Calculated properties

## R-Nb2O5, uniaxially strained by +1.5% along [010], zero transverse strain
DFT-PBEsol results
computed VBM–CBM gap: 2.10 eV
measured: Nb2O5 (phase not stated): band gap = 3.4 eV (n-type)

## TaPtS4 (space group C2/m), on the lattice of TaPtSe4
PBE+D3(BJ) results
nearest-neighbor distance averaged over all atoms: 2.451 angstrom
mean bond length between the S site and its 3 nearest neighbours: 2.470 angstrom

## Mn2Co4GaSi (space group R-3m)
DFT-PBEsol results
mean atomic volume: 10.9 Å^3/atom

## Nb4CN3 (space group Pmn2_1)
DFT-PBE results
average DOS within approximately ±0.4 eV of the Fermi level: 0.317 states/eV per atom
total energy with respect to the Pmm2-ordered phase: 0.433 meV atom⁻¹

## Fe4Co3Ni (space group Cmmm), (001) in-plane biaxial strain of -1.5%
DFT-PBEsol results
computed VBM–CBM gap: 0.00 eV

## Sr3HfZr2O9 (space group P4/mmm), uniaxially strained by +2% along [001], zero transverse strain
HSE06@PBE results
computed E_g^dir: 5.580 eV

## rutile GeO2, (001) in-plane biaxial strain of -1%
DFT-PBEsol results
computed VBM–CBM gap: 1.24 eV
measured: unstrained GeO2 (rutile, P42/mnm): band gap = 4.68 eV (10 K, optical absorption)

## HfTaPd2Si4 (space group Pm), +2% biaxial strain in the (100) plane
DFT-PBEsol results
average DOS within approximately ±0.2 eV of the Fermi level: 0.306 states/eV per atom

## Al2PSb (space group R3m), +0.8% biaxial strain in the (0001) plane
PET-MAD-S 1.6 (machine-learned potential) results
E_strained − E_unstrained: 1.226 meV atom⁻¹
average in-plane normal stress (+ tensile, − compressive): 0.994 GPa

## BaSnHf2O6 (space group P4/mmm), at 5 GPa
DFT-PBE results
remark: doubtful
directionally averaged hole effective mass (harmonic mean): 0.882 m0

## Mg2Sb (space group Fm-3m), keeping the Mg2Pb lattice
WC results
average DOS within approximately ±0.2 eV of the Fermi level: 0.662 states/eV per atom
Fermi-surface average of v_F: 7.750 10⁵ m/s

## Al3P2As (space group P3m1), shear strain of +2.25% between the [11-20] and [1-100] directions
DFT (LDA) results
remark: doubtful
m_e*: 0.32 m0